When Ba₂O₉PbScTi₂ in P-3m1 is calculated with MACE-MPA-0 (machine-learned potential), the elastic constant C44 is 66.30 GPa, the Poisson's ratio (Hill average) is 0.276, the longitudinal speed of sound in a polycrystal is 6.059 km/s, the transverse speed of sound in a polycrystal is 3.372 km/s and the elastic Debye temperature is 470.2 K.
We ran HLE17 on LaRhZn in P-62m (remark: doubtful: the average over energy may be far from the value at the Fermi level itself, and can even change the other way) and found that its density of states within about 0.2 eV of the Fermi level is 0.712 states/eV per atom.
We ran DFT (LDA) on ClI₂Na₃ in Imm2 and found that its electron effective mass is 0.36 electron masses.
We ran DFT-r2SCAN on hexaindium heptasulfide in P2₁/m and found that its lattice constant a is 9.170 Å, its lattice constant b is 3.909 Å, its lattice constant c is 17.37 Å, its density is 4.979 g/cm³, its mean distance to the nearest neighbour is 2.606 Å and its β of the conventional cell is 101.9 °. Experiment gives it a = 9.088 Å (on the paper's own axes).
When MnNi₃ in Pmmn is calculated with mTASK, the magnetic moment is 1.48 μB per atom. Measurements on MnNi3 (Cu3Au(L1_2) type, ordered, Pm-3m) find a saturation moment per atom of 1.1 μB (extrapolated to 0 K, highest reported value).
We ran PET-OMat-S (machine-learned potential) on Fe₇Sc₂ in C2/m (remark: without LO-TO splitting) and found that its highest zone-center phonon is 360 cm⁻¹.
When lanthanum trifluoride in P6₃/mmc (+2% uniaxial strain along [0001]) is calculated with GW (G0W0 from PBEsol), the calculated smallest direct gap is 10.72 eV and the median energy of the optical transitions is 16.16 eV. In experiments on unstrained LaF3 (P-3c1), the band gap is 10.0 eV (approximate).
We ran SevenNet-l3i5 (machine-learned potential) on Mn2Ru5Co in P3m1 (remark: without LO-TO splitting) and found that its highest zone-center phonon is 459 cm⁻¹.
When Ca₂O₅Sc₂ in P4/mmm is calculated with DFT-HSE06, the calculated band gap is 3.83 eV.
We ran r2SCAN+D3(BJ) on tin ditelluride in P6₃mc (+3% uniaxial strain along [0001], other dimensions held) and found that its mean distance to the nearest neighbour is 2.966 Å, its shortest distance from Sn to its first shell of neighbours is 2.963 Å and its longest distance from Sn to its first shell of neighbours is 2.971 Å.
We ran DFT-PBEsol on F₃GaH₃N in Aem2 (+2.25% biaxial strain in the (010) plane) (remark: doubtful) and found that its hole mass (harmonic mean over directions) is 3.771 m_e.
When Ti6CrSb2 in Amm2 (+2% uniaxial strain along [001]) is calculated with DFT-PBEsol, the lattice constant a is 3.364 Å, the lattice constant b is 12.46 Å, the lattice constant c is 7.402 Å, the density is 6.238 g/cm³, the mean distance to the nearest neighbour is 2.625 Å and the shortest distance from Sb to its first shell of neighbours is 2.817 Å.